DFT results

CuAlSeS (space group I212121) | r²SCANh | calculated minimum direct band gap 2.57 eV | calculated band gap including spin-orbit coupling 2.56 eV | D_calc 4.20 g/cm3 | formation energy with respect to competing phases 9 meV per atom
CrScMgS4 (space group Imma) | HSE06 hybrid DFT | calculated minimum direct band gap 2.67 eV
PbSnTeSe (space group R3m) | HSE06 hybrid DFT | calculated minimum direct band gap 0.41 eV
InNaCl3 (space group P2_1) | HSE06 hybrid DFT | calculated minimum direct band gap 3.56 eV
Ti2PbO6 (space group C2/m) | r2SCAN meta-GGA | calculated minimum direct band gap 1.58 eV
Dy2CN3Cl (space group Cmmm) | HSE06 hybrid DFT (remark: 4f levels left out) | calculated minimum direct band gap 3.73 eV | calculated band gap including spin-orbit coupling 2.86 eV
BaGe2O5 (space group P2_1/c) | r²SCANh | calculated minimum direct band gap 4.47 eV | calculated band gap including spin-orbit coupling 4.38 eV | D_calc 5.34 g/cm3 | formation energy with respect to competing phases 55 meV per atom
MnNiCuO4 (space group Imma) | r²SCANh | calculated minimum direct band gap 1.02 eV | D_calc 5.71 g/cm3 | formation energy with respect to competing phases 54 meV per atom
AsClF2 (space group Ama2) | HSEsol | calculated minimum direct band gap 6.03 eV | calculated band gap including spin-orbit coupling 6.03 eV | D_calc 2.42 g/cm3 | formation energy with respect to competing phases 26 meV per atom
TaSr2N3 (space group C2/c) | HSE06 hybrid DFT | calculated minimum direct band gap 3.56 eV
CaPdF4 (space group I4/mcm) | HSE06 hybrid DFT | calculated minimum direct band gap 3.44 eV
Sb2S3 (space group Fd-3m) | HSE06+D3 | calculated minimum direct band gap 2.52 eV | D_calc 3.78 g/cm3 | formation energy with respect to competing phases 172 meV per atom; vs experimental value: Sb2S3 (Pnma): smallest direct gap = 1.72 eV (single crystal, optical absorption); Sb2S3 (stibnite, Pnma): density = 4.63 g/cm³ (specific gravity of mineral)
PbBiO2Br (space group I4mm) | HSE06+D3 | calculated minimum direct band gap 2.88 eV | calculated band gap including spin-orbit coupling 2.32 eV | D_calc 8.98 g/cm3 | formation energy with respect to competing phases 12 meV per atom; vs experimental value: PbBiO2Br (I4/mmm): band gap = 2.47 eV; PbBiO2Br (alloy, I4/mmm): band gap = 2.3 eV (absorption edge in diffuse reflectance at ambient pressure)
K3SbSe4 (space group R3c) | r²SCAN+rVV10 | calculated minimum direct band gap 1.76 eV
PbCsI3 (space group Pnma) | HSE06+D3 | calculated minimum direct band gap 3.24 eV | D_calc 5.61 g/cm3 | formation energy with respect to competing phases -19 meV per atom
MgNb4O10 (space group P1) | HSE06 hybrid DFT | calculated minimum direct band gap 1.32 eV
Dy3TaO7 (space group C2221) | r²SCAN0 (remark: 4f levels left out) | calculated minimum direct band gap 6.56 eV
Cu2MoSe4 (space group I-42m) | r²SCAN+rVV10 | calculated minimum direct band gap 1.25 eV
Cd3Te2S (space group P3m1) | HSE06 hybrid DFT | calculated minimum direct band gap 0.99 eV
InY3S6 (space group Cmc2_1) | HSE06 hybrid DFT | calculated minimum direct band gap 3.17 eV | calculated band gap including spin-orbit coupling 3.02 eV
Ti2Si2O7 (space group C2/m) | HSE06 hybrid DFT | calculated minimum direct band gap 3.18 eV | D_calc 3.62 g/cm3 | formation energy with respect to competing phases 22 meV per atom
Sc2OSe2 (space group C2/m) | HSE06 hybrid DFT | calculated minimum direct band gap 2.48 eV | calculated band gap including spin-orbit coupling 1.89 eV
Tm2CaO4 (space group Pnma) | HSE06 hybrid DFT (remark: 4f levels left out) | calculated minimum direct band gap 5.44 eV | calculated band gap including spin-orbit coupling 5.43 eV
B3 AlSb | HSEsol | calculated minimum direct band gap 2.36 eV | calculated band gap including spin-orbit coupling 1.45 eV | D_calc 4.29 g/cm3 | formation energy with respect to competing phases -262 meV per atom; vs experimental value: smallest direct gap = 2.3 eV, band gap = 1.68 eV (27 K), density = 4.28 g/cm³